First-principles data

Compound  Space group  System  Method  Remark  Result  observed
cubic gallium(III) phosphide  -  -  PBE  -  hole mass (harmonic mean over directions) 0.213 m_e  hole mass = 0.6 m_e (single value)
ceria (cerium dioxide)  -  under biaxial strain of +0.75% in the (001) plane  r2SCAN  -  energy relative to the unstrained cell 1.518 meV/atom; mean in-plane stress, positive in tension 2.994 GPa  -
LaAuGe  P6$_{3}$mc  -  PBEsol  -  volume 23.0 Å³ per atom  volume = 23.45 Å³/atom (diffraction)
antifluorite Na2Se  Fm-3m  -  PBEsol  -  volume 26.0 Å³ per atom  volume = 26.31 Å³/atom (diffraction)
LiO$_{3}$Br  R3m  -  PBEsol  -  electron effective mass 0.82 electron masses  -
B2NP  P-4m2  -1.5% biaxial strain in the (001) plane  LDA  -  calculated smallest direct gap 1.124 eV  -
MgCN2  R-3m  -  LDA  -  volume 10.6 Å³ per atom  -
W (tungsten)  Im-3m  -  PBEsol  -  lattice constant a 3.154 Å; density 19.45 g/cm³; mean distance to the nearest neighbour 2.732 Å; shortest distance from W to its first shell of neighbours 2.732 Å; longest distance from W to its first shell of neighbours 2.732 Å  a = 3.165 Å (cubic, 293 K, asymmetric X-ray film method), density = 19.25 g/cm³ (bcc, 293 K, X-ray diffraction)
RbO$_{2}$ (rubidium superoxide)  I4/mmm  -  PBEsol  -  bulk modulus 25 GPa  -
B3 beryllium telluride  -  at p = 1 GPa  PET-OMAD-S+D3(BJ) (machine-learned potential)  -  volume 21.0 Å³ per atom  -
L12 ScAl3  Pm-3m  at 5 GPa  LAK  -  density of states within about 0.2 eV of the Fermi level 0.265 states/eV per atom; mean Fermi velocity 8.907 10⁵ m/s  -
ZrHfC2  P4/mmm  on the lattice of ZrTaC2  PET-OMat-S (machine-learned potential)  -  shear modulus (Hill average) 189.2 GPa; Young's modulus (Hill average) 464.7 GPa; elastic constant C11 522.2 GPa; elastic constant C12 200.0 GPa; elastic constant C13 125.9 GPa; elastic constant C33 619.2 GPa  -
TaNbC  P3m1  -  r2SCAN  -  formation energy -0.68 eV per atom  -
zinc-blende GaSb  F-43m  -0.75% biaxial strain in the (110) plane  PBEsol  -  density 5.649 g/cm³; mean distance to the nearest neighbour 2.631 Å; shortest distance from Sb to its first shell of neighbours 2.631 Å; longest distance from Sb to its first shell of neighbours 2.638 Å  unstrained GaSb (sphalerite, F-43m): density = 5.619 g/cm³
TiWPtCu  P4mm  -  PET-OMAD-S (machine-learned potential)  without LO-TO splitting  highest zone-center phonon 269 cm⁻¹  -
Cd$_{2}$HgS$_{3}$  Imm2  -  PBEsol  -  shear modulus (Hill average) 16.94 GPa; Young's modulus (Hill average) 46.50 GPa; Poisson's ratio (Hill average) 0.372; longitudinal speed of sound in a polycrystal 3.803 km/s; transverse speed of sound in a polycrystal 1.714 km/s  -
TiPtAl$_{2}$  P3m1  -  r2SCAN  -  bulk modulus 136 GPa  -
LiAgCl$_{2}$  P4/mmm  -  PBEsol  -  bulk modulus 47 GPa  -
TiVB$_{2}$  P4/mmm  -  r2SCAN  -  formation energy -0.43 eV per atom  -
TiSi$_{2}$ (titanium disilicide)  I4/mcm  -  PBEsol  -  volume 15.7 Å³ per atom  TiSi2 (Fddd): volume = 14.14 Å³/atom (diffraction)
ZrOS  P213  -  PET-OMAD-S (machine-learned potential)  -  shear modulus (Hill average) 51.64 GPa; Young's modulus (Hill average) 137.6 GPa; elastic constant C11 198.9 GPa; elastic constant C12 105.1 GPa; elastic constant C44 55.09 GPa; Poisson's ratio (Hill average) 0.332  -
B2 RhAl  Pm-3m  -  PBEsol  -  density of states within about 0.2 eV of the Fermi level 0.279 states/eV per atom; mean Fermi velocity 5.042 10⁵ m/s; shear modulus (Hill average) 100.4 GPa; Young's modulus (Hill average) 260.4 GPa; elastic constant C11 315.6 GPa; elastic constant C12 162.4 GPa  -
TaWMo  P3m1  -  PBEsol  -  resistivity from phonons at 300 K (in the basal plane) 4.397 μΩ cm; resistivity from phonons at 300 K (along c) 4.122 μΩ cm; electron-phonon coupling constant λ 0.213; electrons' mean free path at 300 K 20.39 nm  -
GaAlO$_{3}$  R3m  under biaxial strain of +1% in the (0001) plane  rev-vdW-DF2  -  lattice constant a 3.059 Å; density 4.725 g/cm³; mean distance to the nearest neighbour 1.871 Å; shortest distance from Al to its first shell of neighbours 1.921 Å; longest distance from Al to its first shell of neighbours 2.087 Å  -